{"formula": "LiScVO4 (lithium scandium vanadium oxide)", "sg": "Cmcm, no. 63", "xc": "DFT-r2SCAN", "G-modulus [GPa]": 57, "Young's modulus [GPa]": 148}
{"formula": "MgAl2Se4 (magnesium aluminum selenide)", "sg": "I-4, no. 82", "xc": "r2SCAN+rVV10", "G-modulus [GPa]": 21, "Young's modulus [GPa]": 55}
{"formula": "Fe2Ni", "sg": "Pnma", "xc": "DFT-r2SCAN", "G-modulus [GPa]": 40, "Young's modulus [GPa]": 111}
{"formula": "Cu3VO6 (copper vanadium oxide)", "sg": "Cmc21, no. 36", "xc": "r2SCAN+U", "G-modulus [GPa]": 32, "Young's modulus [GPa]": 82}
{"formula": "Cr3Co27Pt10", "sg": "P-6m2", "xc": "DFT-r2SCAN", "G-modulus [GPa]": 94, "Young's modulus [GPa]": 245}
{"formula": "ScTiFe3Si", "sg": "P63mc", "xc": "DFT-r2SCAN", "G-modulus [GPa]": 93, "Young's modulus [GPa]": 228}
{"formula": "lautite (CuAsS)", "xc": "DFT-r2SCAN", "G-modulus [GPa]": 34, "Young's modulus [GPa]": 90}
{"formula": "Co2NiZnGa2", "sg": "P-3m1", "xc": "DFT-r2SCAN", "G-modulus [GPa]": 82, "Young's modulus [GPa]": 211}
{"formula": "CuNi9O10 (copper nickel oxide)", "sg": "P-1, no. 2", "xc": "r2SCAN+U", "G-modulus [GPa]": 91, "Young's modulus [GPa]": 239}
{"formula": "CrB2", "sg": "R-3m", "xc": "DFT-r2SCAN", "G-modulus [GPa]": 210, "Young's modulus [GPa]": 486, "experiment": "CrB2 (P6/mmm): shear modulus = 175 GPa (single crystal, 300 K, rectangular parallelepiped resonance), Young's modulus = 540 GPa"}
{"formula": "Y-Rh-In compound YRh3In2", "sg": "P-3m1, no. 164", "xc": "DFT-r2SCAN", "G-modulus [GPa]": 62, "Young's modulus [GPa]": 164}
{"formula": "Co2Rh3Ge3 (cobalt rhodium germanide)", "sg": "Pbam, no. 55", "xc": "DFT-r2SCAN", "G-modulus [GPa]": 62, "Young's modulus [GPa]": 167}